Calculated properties

LiCdC₁₂ (P6/mmm) by LDA (remark: doubtful: it includes the strain energy of another functional's geometry) -> formation energy from the elements 0.09 eV atom⁻¹
Sr₂HfMnO₆ (P4/mmm), +3% strain applied along the [100] axis by SevenNet-l3i5 (machine-learned potential) (remark: not the ground state) -> strain energy E_s 8.567 meV/atom, uniaxial stress (tension positive) 6.781 GPa
ordered K₀.₅Na₀.₅I (R3̄m), -1.5% (0001) biaxial strain by PBEsol -> atomic volume 36.9 Å³ per atom
LiTi₃O₄ (Cmmm), at p = 20 GPa by PBE -> electronic density of states near the Fermi level (within about 0.2 eV) 0.399 states/eV per atom
Cs₃Mn₂O₄ (Fddd) by r2SCAN -> magnetic moment per atom 1.00 Bohr magnetons per atom
LaTa₃O₉ (C2/m) by PBE0@PBE -> calculated smallest direct gap 5.028 eV
ordered W₀.₂₅Mo₀.₇₅Te₂ (Imm2), uniaxially strained by +2.4% along [010], zero transverse strain by LDA (remark: doubtful) -> CBM effective mass 0.51 m_0
21R-silicon carbide by PBEsol -> CBM effective mass 0.50 m_0; vs experiment: SiC (phase not stated): electron mass = 0.6 m_e (mean value)
Ga₇Te₁₀ (R32), at p = 4 GPa by LDA -> hole eff. mass (directional harmonic avg.) 1.248 m_0
Fe₂RhCo (Cmmm) by PBE -> electronic density of states near the Fermi level (within about 0.2 eV) 0.869 states/eV per atom, spin polarization near E_F -70.30 %, maximum atom-resolved spin moment 2.942 μB
rock-salt TaC (Fm-3m), -1.5% uniaxial strain along [001] by PET-MAD-S 1.6 (machine-learned potential) (remark: without LO-TO splitting) -> maximum zone-center phonon frequency (no LO-TO splitting) 564 1/cm
Pd₂HgMgO₄ (C2/m) by LDA -> calculated band-gap energy 0.00 eV
SnCdO₂, two-dimensional structure by PBEsol (remark: doubtful) -> conduction band minimum below the vacuum level 1.84 eV
SnReSe₄ (P2/m) by rev-vdW-DF2 -> atomic volume 23.2 Å³ per atom
MgZn4O5 (P3m1), -0.5% biaxial strain in the (0001) plane by rigid-ion Morse (force field) -> strain energy E_s 0.328 meV/atom, avg. in-plane stress (+ = tension) -0.910 GPa
PbZn₅S₃Se₃ (Cm), at the lattice parameters of PbCd₅S₃Se₃ by r²SCAN0 -> calculated band-gap energy 3.30 eV
VNbO₄ (Cmmm), +0.5% (100) biaxial strain by PET-OMat-S (machine-learned potential) -> strain energy E_s 0.910 meV/atom, avg. in-plane stress (+ = tension) 2.388 GPa
NiPt (P3m1), spins ferromagnetic by revPBE -> atomic volume 13.9 Å³ per atom
Ni₃Cu₃Si₂ (R3̄m) by r2SCAN -> atomic volume 11.0 Å³ per atom
indium gallium zinc oxide (R3m) by PBE -> atomic volume 12.1 Å³ per atom
Ge2Sn3Si3 (R3m) by GFN1-xTB (tight binding) -> atomic volume 26.5 Å³ per atom
ordered InP₀.₇₅As₀.₂₅ (Pm) by GFN1-xTB (tight binding) -> modulus of rigidity (Hill average) 22.39 GPa, VRH-averaged elastic modulus E 60.14 GPa, Poisson's ratio (Hill) 0.343, hardness (Vickers, empirical estimate) 3.381 GPa, longitudinal acoustic velocity (polycrystalline average) 4.405 km s⁻¹, transverse acoustic velocity v_T in polycrystalline form 2.153 km s⁻¹
cubic strontium titanium oxide (Pm3̄m), +1.6% (001) biaxial strain by PBE+U -> atomic volume 12.8 Å³ per atom; vs experiment: unstrained SrTiO3 (Pm-3m): volume = 11.91 Å³/atom (diffraction)
WReS4, sheet, +2% biaxial strain in its plane by LDA -> electronic density of states near the Fermi level (within about 0.2 eV) 0.541 states/eV per atom